| formula | symmetry | case | method | result | measured |
|---|---|---|---|---|---|
| tetragonal ordered Mg$_{0.5}$Hg$_{0.25}$Zn$_{0.25}$Se (1 1 4) | #121 | - | r2SCAN+rVV10 | γ$_{surf}$ 0.60 J m⁻² | - |
| monoclinic protactinium(V) oxybromide | #12 | - | r2SCAN+rVV10 | atomic volume 28.8 Å3/atom | volume 27.98 Å³/atom (diffraction) |
| langasite-type barium niobium gallium silicate | - | start: r²SCAN | GW (G₀W₀@r2SCAN) | theoretical bandgap energy 5.95 eV | - |
| Rb4Mn3F10 | I4/mmm | - | r2SCAN+U | density 4.17 g/cm3; E$_{hull}$ (compound itself excluded from the hull) 0 meV per atom | - |